[HSE06 hybrid DFT] A15 V3Si, -2% uniaxial strain along [110]: volume = 12.6 Å³/atom [experimental value: unstrained V3Si (Pm-3n): volume = 13.30 Å³/atom (diffraction)]
[DFT (PBEsol)] TaSi2C3 (No. 186): volume = 11.5 Å³/atom
[SOGGA11] InGaZnO4 (No. 160), +1% biaxial strain in the (10-10) plane: energy relative to the unstrained cell = 1.090 meV/atom, mean in-plane stress, positive in tension = 1.894 GPa
[SOGGA11] B3 BeSe: mean electronic relative permittivity = 6.168, long-wavelength refractive index (mean over directions) = 2.483, birefringence (extraordinary less ordinary index) = 0.000 [experimental value: electronic permittivity = 6.1]
[r2SCAN meta-GGA] Nb6MoW3 (Amm2): lattice constant a = 4.580 Å, lattice constant b = 4.572 Å, lattice constant c = 16.25 Å, density = 11.76 g/cm³, mean distance to the nearest neighbour = 2.779 Å
[HSE06 hybrid DFT] PNO (I212121), +1% biaxial strain in the (010) plane: calculated band gap = 6.90 eV
[SCAN+rVV10] R-phase BiFeO3, -2% biaxial strain in the (0001) plane: largest spin moment on one atom = 3.947 μB, energy relative to the unstrained cell = 11.12 meV/atom, mean in-plane stress, positive in tension = -6.992 GPa [experimental value: unstrained BiFeO3 (R3c): ordered moment = 3.8 μB (for Fe, approximate)]
[vdW-DF-cx] RbYSTe (No. 160): hole mass (harmonic mean over directions) = 0.398 m_e